GeSb2S4, isolated sheet; rev-vdW-DF2 (remark: doubtful); ionization potential 6.19 eV
HfZrSe4, isolated sheet, -1.2% uniaxial strain in its plane, at right angles to a shortest lattice vector; DFT (PBE); electron affinity 5.09 eV
BaSr2Ru3O9 in Cmmm; DFT (PBE); net moment 0.36 μB per atom
RuPdNiSi6 in P3m1; DFT (PBE); density 5.370 g/cm³; mean distance to the nearest neighbour 2.401 Å; lattice constant a 3.960 Å; lattice constant c 9.896 Å; mean distance from the Pd site to its 8 nearest neighbours 2.494 Å
HfZrO4 in P-4m2, +2.4% uniaxial strain along [001]; DFT (PBEsol); lattice constant a 3.560 Å; lattice constant c 5.278 Å; density 8.283 g/cm³; mean distance to the nearest neighbour 2.057 Å; shortest distance from O to its first shell of neighbours 2.052 Å; longest distance from O to its first shell of neighbours 2.063 Å
Zr2Ti2Si3Ge in Pm, +2.4% biaxial strain in the (100) plane, other dimensions held; PW91; density of states within about 0.2 eV of the Fermi level 0.409 states/eV per atom
In3GaSe4 in Pm, -2.4% uniaxial strain along [100]; PBE+D3(BJ); hole mass (harmonic mean over directions) 0.151 m_e; energy relative to the unstrained cell 3.100 meV/atom; uniaxial stress, positive in tension -1.440 GPa
Cd4Hg2STe5 in P3m1; DFT (PBE) (remark: doubtful); shear modulus (Hill average) 11.32 GPa; Young's modulus (Hill average) 30.73 GPa; elastic constant C11 52.80 GPa; elastic constant C12 30.56 GPa; elastic constant C13 23.73 GPa; elastic constant C33 63.08 GPa
Zn4HgTe5 in Imm2; PBE0@PBE; calculated smallest direct gap 1.994 eV
w-boron nitride in P63mc, +1% uniaxial strain along [1-100]; DFT-LDA; volume 5.8 Å³ per atom [measured: unstrained BN (F-43m): volume = 5.91 Å³/atom (diffraction)]
CoNiGeSi in Pmm2, -0.75% uniaxial strain along [100]; DFT (PBEsol); net moment 0.11 μB per atom
Ga2Te2ClI, isolated sheet, +3% biaxial strain in its plane; DFT (PBEsol) (remark: doubtful); mean electron mass 0.23 electron masses
hcp rubidium; DFT (PBE); density of states within about 0.2 eV of the Fermi level 0.885 states/eV per atom; shear modulus (Hill average) 1.05 GPa; Young's modulus (Hill average) 2.81 GPa; elastic constant C11 4.57 GPa; elastic constant C12 2.57 GPa; elastic constant C13 1.47 GPa [measured: Rb (bcc, Im-3m): shear modulus = 0.91 GPa (298 K, annealed), Young's modulus = 2.35 GPa (298 K)]
Bi2Se2Te, sheet, -1.6% biaxial strain in its plane; DFT (r2SCAN); ionization potential 6.02 eV
zirconium tetrachloride (ZrCl4) in P2/c, -1% uniaxial strain along [100]; optB88-vdW; energy relative to the unstrained cell 0.208 meV/atom; uniaxial stress, positive in tension -0.243 GPa
KFeSe2 in C2/c; DFT (PBEsol); largest spin moment on one atom 2.691 μB [measured: ordered moment = 3 μB (powder, for Fe, neutron diffraction)]
elpasolite cesium sodium yttrium fluoride in Fm-3m; RPBE; calculated smallest direct gap 6.796 eV
lithium tantalate (LiTaO3) in Cmcm; DFT (PBEsol); density 5.606 g/cm³; mean distance to the nearest neighbour 1.903 Å; lattice constant a 6.589 Å; lattice constant b 7.526 Å; lattice constant c 5.636 Å; shortest distance from Ta to another atom 1.795 Å [measured: LiTaO3 (R3c): density = 7450 kg/m³, or 7.45 g/cm³ (single crystal, trigonal 3m)]
SnSi2Ge3 in P3m1; DFT (PBE); volume 24.7 Å³ per atom
Ga5PAs4 in I-4; PBEsol+D3(BJ); calculated band gap 0.97 eV [measured: GaP0.2As0.8 (alloy, F-43m): band gap = 1.67 eV (polycrystal, 1e+17 carriers per cm³, 300 K, direct, electroreflectance)]
Cd2SeTe in P3m1; SevenNet-0 (machine-learned potential) (remark: without LO-TO splitting); top optical phonon 158 cm⁻¹
InGaPSb in R3m, at 3 GPa; DFT (PBEsol); shear modulus (Hill average) 31.91 GPa; Young's modulus (Hill average) 83.44 GPa; elastic constant C11 123.2 GPa; elastic constant C12 50.76 GPa; elastic constant C13 42.45 GPa
perovskite gadolinium scandate, +3% biaxial strain in the (001) plane, other dimensions held; DFT (PBE); mean distance to the nearest neighbour 2.175 Å; shortest distance from Gd to its first shell of neighbours 2.292 Å; longest distance from Gd to its first shell of neighbours 3.009 Å
SnCdSeTe in Pmn21; DFT-LDA (remark: doubtful: the gap is so narrow that the bands may be inverted); mean electron mass 0.21 electron masses
MnCoP in P-62m; WC; calculated band gap 0.00 eV
Mg4AlNbO8 in I-4; DFT (PBE); volume 12.9 Å³ per atom
AgAuTcCl6 in R3; rVV10; volume 22.8 Å³ per atom
tetragonal perovskite CsAgF3, +4.5% biaxial strain in the (001) plane; DFT (PBE); volume 20.3 Å³ per atom [measured: unstrained CsAgF3 (I4/mcm): volume = 17.94 Å³/atom (diffraction)]
cerium (Ce) in Im-3m; DFT (PBEsol); density of states within about 0.4 eV of the Fermi level 4.327 states/eV per atom; energy relative to the fcc structure 231.8 meV/atom
Co4Hf4Ge7 in I4/mmm, +1% biaxial strain in the (001) plane; DFT (r2SCAN) (remark: doubtful: the average over energy may be far from the value at the Fermi level itself, and can even change the other way); density of states within about 0.4 eV of the Fermi level 0.518 states/eV per atom
Pt3SeS5 in P3m1, +3% biaxial strain in the (0001) plane, other dimensions held; DFT-LDA; density of states within about 0.2 eV of the Fermi level 0.084 states/eV per atom
TaNbN2 in P-6; DFT (PBEsol); lowest optical phonon at the zone centre (negative if imaginary) 152.0 cm⁻¹